Simulation summary

Compound	Space group	Theory	Formation energy [eV per atom]	measured
Pd₁₂Y₂Ge₇	No. 147	DFT-r2SCAN	-0.7	-
Zr₅MgN₆	No. 12	DFT-r2SCAN	-1.8	-
Zn₂MgSe₃	No. 9	DFT-HSE06	-1.0	-
TlCu(CO3)(OH)	P63/m	r²SCAN+rVV10	-1.1	-
BiAu₂Li	No. 63	r²SCAN+rVV10	-0.3	-
Ruddlesden–Popper Sn₂Ba₃O₇	-	DFT-r2SCAN	-2.6	-
YAG (YAG)	-	DFT-r2SCAN	-3.6	formation enthalpy = -7177 kJ/mol, or -3.719 eV/atom (298 K, calorimetry)
Pd₄Zr₃Sb₄	No. 121	DFT-r2SCAN	-0.8	-
BaSc2Te4	Pnma	r²SCAN+rVV10	-1.7	-
Al₂Ga₂Mn₃	No. 65	DFT-r2SCAN	-0.2	-
M'-yttrium tantalate	-	DFT-r2SCAN	-3.6	formation enthalpy = -2067 kJ/mol, or -3.571 eV/atom (M' monoclinic, powder, 298 K, oxide melt solution calorimetry with literature oxide enthalpies)
NiErGeSi₂	No. 65	DFT-r2SCAN	-0.7	-